Calculated properties

## InAg4Y3S8 (C2/m)
MACE-MPA-0 (machine-learned potential) results
formation energy: -1.1 eV per atom

## β-silicon nitride (P63/m)
r²SCAN results
remark: without LO-TO splitting
highest zone-center phonon: 1069 cm⁻¹
measured: highest zone-centre phonon 1047 cm⁻¹ (Raman)

## Dy2O2Se (P-3m1)
MACE-MPA-0 (machine-learned potential) results
remark: without LO-TO splitting
highest zone-center phonon: 415 cm⁻¹

## GaInSSe (P63mc)
rVV10 results
remark: doubtful: the gap is so narrow that the bands may be inverted
electron effective mass: 0.10 electron masses

## Sc6SbAs3Se2 (C2)
PBEsol results
elastic Debye temperature: 394.7 K

## Mg4Na2Cs2SbAs3 (I4mm), -3.6% biaxial strain in the (001) plane, other dimensions held
HSE06 results
calculated smallest direct gap: 1.607 eV

## SnCu (P2/m)
rev-vdW-DF2 results
density of states within about 0.4 eV of the Fermi level: 0.402 states/eV per atom

## m-hafnium oxide, -3.6% uniaxial strain along [100]
PET-MAD-S 1.6 (machine-learned potential) results
volume: 11 Å³ per atom
measured: unstrained HfO2 (P21/c): volume 11.53 Å³/atom (diffraction)

## Re2WS5Te (Cm)
rVV10 results
volume: 20 Å³ per atom

## TlGeI3 (R-3), on the lattice of TlSnI3
PBEsol results
remark: without LO-TO splitting
highest zone-center phonon: 152 cm⁻¹

## CaZrO3 (calcium zirconate) (R3c)
PET-OMAD-S (machine-learned potential) results
shear modulus (Hill average): 71.66 GPa
Young's modulus (Hill average): 184.8 GPa
elastic constant C11: 273.5 GPa
elastic constant C12: 122.0 GPa
elastic constant C13: 95.74 GPa
elastic constant C33: 181.0 GPa
measured: CaZrO3 (Pnma): Young's modulus 180 GPa (ceramic)

## CuScHf (P4/mmm)
PBEsol results
elastic constant C44: 45.72 GPa
Drude plasma energy (mean over directions): 3.616 eV
Drude plasma energy (in the basal plane): 3.979 eV
Drude plasma energy (along c): 2.752 eV
resistivity times mean free path, ρλ (mean over directions): 9.486 10⁻¹⁶ Ω m²
resistivity times mean free path, ρλ (in the basal plane): 8.017 10⁻¹⁶ Ω m²

## TaMoAs2 (Imm2), -2% biaxial strain in the (100) plane
LDA results
volume: 16 Å³ per atom

## B3P2Sb (P-4m2)
PBEsol results
formation energy: -0.1 eV per atom

## NaO (P63/mmc), at 3 GPa
PBEsol results
lowest optical phonon at the zone centre (negative if imaginary): 115.5 cm⁻¹
mean electronic relative permittivity: 2.710
long-wavelength refractive index (mean over directions): 1.646
birefringence (extraordinary less ordinary index): 0.197

## TlV2 (I4/mmm), on the lattice of Nb2Tl
HSE06 results
density of states within about 0.2 eV of the Fermi level: 0.565 states/eV per atom
mean Fermi velocity: 4.673 10⁵ m/s